{"compound": "La4Fe3O10", "space_group": "I4/mmm", "method": "GGA-PBEsol", "ΔHf [eV per atom]": -2.6}
{"compound": "ordered Hg0.5Zn0.5Se", "space_group": "P-4m2", "method": "r2SCAN+D3(BJ)", "cell volume per atom [A^3/atom]": 26}
{"compound": "Cd2Zn2S3Se", "space_group": "P3m1", "system": "biaxial ε∥ = +3%, (0001) plane", "method": "PET-OMAD-S (machine-learned potential)", "E_strain [meV per atom]": 12.43, "average in-plane stress (tensile positive) [GPa]": 2.810}
{"compound": "zinc(II) oxide", "system": "uniaxial strain ∥ [11-20]: +1%", "method": "PET-MAD-S 1.6 (machine-learned potential)", "cell volume per atom [A^3/atom]": 12, "experiment": "unstrained ZnO (P63mc): volume = 11.90 Å³/atom (293 K, diffraction)"}
{"compound": "Li2TaNbO6", "space_group": "R-3", "system": "biaxial ε∥ = +4.5%, (0001) plane", "method": "GGA-PBE", "remark": "doubtful", "CBM effective mass [m₀]": 0.58}
{"compound": "Zn5SSe3Te", "space_group": "Imm2", "system": "biaxial ε∥ = +1.5%, (001) plane", "method": "GGA-PBEsol", "harmonic mean of the directional hole effective masses [m₀]": 0.240, "E_strain [meV per atom]": 2.323, "average in-plane stress (tensile positive) [GPa]": 1.148}
{"compound": "Lu2HfSiO7", "space_group": "Cm", "method": "mBJ", "theoretical lowest direct bandgap [eV]": 6.887}
{"compound": "Ag2GaAlS4", "space_group": "C2", "method": "GGA-PBE", "cell volume per atom [A^3/atom]": 22}
{"compound": "Ba2GaSbO6", "space_group": "P4/mmm", "method": "r²SCAN", "cell volume per atom [A^3/atom]": 13}
{"compound": "Co4InTl", "space_group": "P-6m2", "system": "at 2 GPa", "method": "DFT-LDA", "length of lattice vector a [angstrom]": 4.261, "c lattice constant [angstrom]": 5.012, "theoretical density [g/cm³]": 11.70, "average nearest-neighbor distance [angstrom]": 2.455, "minimum first-shell distance around Co [angstrom]": 2.444, "largest Co–ligand distance in the first coordination shell [angstrom]": 2.775}
{"compound": "InAlZnO4", "space_group": "R3m", "system": "biaxial ε∥ = +1%, (0001) plane", "method": "GGA-PBE", "cell volume per atom [A^3/atom]": 12}
{"compound": "Sn2Te3S", "space_group": "R-3m", "system": "on the lattice of Sn2Se3S", "method": "LAK", "density of states within about 0.4 eV of the Fermi energy [states/eV per atom]": 0.402}
{"compound": "Ca3CoGe2O8", "space_group": "C2/c", "method": "r²SCAN", "theoretical k-mesh bandgap (can be wider than the actual bandgap, values under 0.1 eV given as 0) [eV]": 1.70}
{"compound": "BiSbSe3", "system": "nanosheet, +1.2% in-plane biaxial strain", "method": "GGA-PBE", "VBM depth below vacuum [eV]": 5.8}
{"compound": "LaYO3", "space_group": "P3m1", "method": "rSCAN", "cell volume per atom [A^3/atom]": 15}
{"compound": "InAsS4", "system": "sheet", "method": "GGA-PBEsol", "theoretical electronic band gap [eV]": 0.0}
{"compound": "GeSiN2O", "space_group": "Cm", "method": "GGA-PBE", "CBM effective mass [m₀]": 0.45}
{"compound": "R8 Si", "space_group": "R-3", "method": "PET-MAD-S 1.6 (machine-learned potential)", "lowest optical phonon frequency at Γ (imaginary shown as negative) [cm^-1]": 144.1}
{"compound": "α-iron", "system": "under 2 GPa", "method": "RPBE", "theoretical electronic band gap [eV]": 0.0, "experiment": "Fe (Im-3m) at ambient pressure: band gap = 0 eV (a metal, no gap)"}
{"compound": "SrPbTi2O6", "space_group": "I4mm", "method": "GGA-PBEsol", "remark": "doubtful", "CBM effective mass [m₀]": 0.64}
{"compound": "Mo9PtNiCu", "space_group": "P4mm", "method": "DFT-LDA", "density of states within about 0.4 eV of the Fermi energy [states/eV per atom]": 0.765}
{"compound": "In2AlGaN4", "space_group": "P3m1", "system": "uniaxial strain ∥ [11-20]: -0.8%", "method": "SevenNet-l3i5 (machine-learned potential)", "cell volume per atom [A^3/atom]": 14}
{"compound": "RuOS", "space_group": "Pmn21", "system": "biaxial ε∥ = +1.6%, (001) plane", "method": "SevenNet-l3i5 (machine-learned potential)", "E_strain [meV per atom]": 3.321, "average in-plane stress (tensile positive) [GPa]": 2.683}
{"compound": "SnMoS4", "system": "nanosheet, -1% in-plane biaxial strain", "method": "RPBE", "workfunction [eV]": 5.8}
{"compound": "HfNbZrTiO8", "space_group": "I-4", "system": "+2.4% biaxial strain in the (001) plane", "method": "GGA-PBE", "cell volume per atom [A^3/atom]": 11}
{"compound": "Sc5GaN6", "space_group": "P-3m1", "method": "MACE-MPA-0 (machine-learned potential)", "remark": "without LO-TO splitting", "ω_max(Γ) [cm^-1]": 637}
{"compound": "HgFI", "space_group": "P-4m2", "method": "PBE+D3(BJ)", "CBM effective mass [m₀]": 0.14}
{"compound": "fcc thallium metal", "system": "+3% [001]/[110] shear strain", "method": "WC", "density of states within about 0.2 eV of the Fermi energy [states/eV per atom]": 0.547, "avg. Fermi velocity vF [10⁵ m/s]": 11.45, "E_strain [meV per atom]": 0.311, "shear stress [GPa]": 0.210}
{"compound": "PbZnSe2", "space_group": "P-6m2", "method": "rev-vdW-DF2", "ΔHf [eV per atom]": -0.4}
{"compound": "Mn3Rh3Sn2", "space_group": "P4mm", "method": "LAK", "magnetic moment [Bohr magnetons per atom]": 1.6}
{"compound": "BeAu4S6", "space_group": "R-3m", "method": "GGA-PBE", "length of lattice vector a [angstrom]": 7.529, "c lattice constant [angstrom]": 15.97, "theoretical density [g/cm³]": 6.287, "average nearest-neighbor distance [angstrom]": 2.403}
{"compound": "ordered Zr0.125Ti0.875Si", "space_group": "Pmmm", "method": "vdW-DF2", "cell volume per atom [A^3/atom]": 16}